When CsPt2Bi2 (I4/mmm) is calculated with r²SCAN+rVV10, the mean atomic volume is 30.3 Å³/atom.

When RbInO2 (P6_3/mmc) is calculated with r²SCAN+rVV10, the mean atomic volume is 15.3 Å³/atom.

In experiments on RbClO3 (R3m), the volume is 17.51 Å³/atom (diffraction). We ran DFT (r2SCAN) on RbClO3 (R3m) and found that its mean atomic volume is 17.3 Å³/atom.

When Zn4TeS3 (I-42m) is calculated with DFT (r2SCAN), the mean atomic volume is 21.6 Å³/atom.

We ran DFT (r2SCAN) on MgHgIn (P4mm) and found that its mean atomic volume is 22.7 Å³/atom.

When Cs2PdH4 (I4/mmm) is calculated with DFT (r2SCAN), the mean atomic volume is 24.8 Å³/atom.

We ran DFT (PBE) on Li3TlSe (I4/mmm) and found that its mean atomic volume is 20.1 Å³/atom.

In the lab, LaC2 (I4/mmm) shows a volume of 16.95 Å³/atom (diffraction). When tetragonal LaC2 is calculated with DFT (r2SCAN), the mean atomic volume is 17.1 Å³/atom.

When Nb2B (Cmcm) is calculated with DFT (r2SCAN), the mean atomic volume is 13.7 Å³/atom.

When In2Se2S (Cc) is calculated with DFT (PBEsol), the mean atomic volume is 27.9 Å³/atom.

In the lab, IrSbS (Pca21) shows a volume of 18.23 Å³/atom (diffraction). We ran DFT (r2SCAN) on IrSbS (Pmn2_1) and found that its mean atomic volume is 19.4 Å³/atom.

When Sc2Hf3Ti7N12 (Cmmm) is calculated with DFT (r2SCAN), the mean atomic volume is 10.4 Å³/atom.